Crystal & Symmetry & observed & Theory & Result \\
\hline
monoclinic ThHfBr2Cl6 & C2, #5 & - & DD-r²SCANH with spin-orbit coupling & computed bandgap energy 4.18 eV \\
Ba$_{2}$HgAs$_{2}$ & Cmc2$_{1}$, #36 & - & r²SCAN+rVV10 & computed bandgap energy 0.35 eV \\
BaSrSb & I4/mmm, #139 & - & r²SCAN+rVV10 & cell volume per atom 40.2 Å³/atom \\
YNi$_{2}$Ga$_{2}$(001) surface & I4/mmm, #139 & - & r2SCAN meta-GGA & surface energy γ 1.44 J m⁻² \\
layered α-LiAlO$_{2}$ & - & - & G0W0 with the Bethe-Salpeter equation (from r²SCAN) & G0W0-BSE energy of the first direct exciton 9.45 eV; computed electron–hole binding energy counted in the optical gap E$_{opt}$ 0.76 eV \\
MnMo$_{2}$O$_{7}$ & Pnnm, #58 & - & r²SCAN+U & net magnetic moment μ 0.00 μ_B/atom \\
Cs$_{4}$Ni$_{3}$PtO$_{8}$ & Cm, #8 & - & r2SCAN meta-GGA & cell volume per atom 22.6 Å³/atom \\
Te$_{3}$Cl$_{2}$ & P2$_{1}$/c, #14 & band gap = 1.52 eV & HSE06 hybrid DFT & computed minimum direct band gap 1.23 eV; computed E$_{g}$ (with SOC) 1.01 eV \\
K$_{2}$Au$_{4}$S$_{3}$ & P-42$_{1}$m, #113 & - & r2SCAN meta-GGA & net magnetic moment μ 0.00 μ_B/atom \\
CaCl$_{2}$ & P-62m, #189 & - & r2SCAN meta-GGA & electronic contribution to the dielectric constant from r2SCAN 3.32 \\
V$_{6}$GaSn & Pm-3, #200 & - & GGA-PBE & ΔH$_{f}$ -0.10 eV/atom \\
Ba$_{2}$TiVO$_{6}$ & Fm-3m, #225 & - & r2SCAN meta-GGA & mass per unit volume 6.26 g/cc; decomposition energy ΔE$_{d}$ (compound minus competing phases) 55 meV per atom; E$_{coh}$ per atom 6.21 eV/atom; N(E$_{F}$) 0.27 per eV per atom \\
ThOTe & P4/nmm, #129 & optical gap = 1.45 eV (at an unstated temperature, by optical absorption, on a single crystal) & HSE06 hybrid DFT & computed bandgap energy 0.89 eV \\
4H-BaRhO3 & P63/mmc & - & r2SCAN meta-GGA & ΔH$_{f}$ -1.85 eV/atom \\
KPdTaSe3 & Cmcm & - & optB86b-vdW & ΔH$_{f}$ -0.77 eV/atom \\
W$_{2}$Ir$_{2}$PtB$_{5}$ & Imm2, #44 & - & r2SCAN meta-GGA & mass per unit volume 15.44 g/cc; decomposition energy ΔE$_{d}$ (compound minus competing phases) 11 meV per atom; E$_{coh}$ per atom 7.03 eV/atom; N(E$_{F}$) 0.33 per eV per atom \\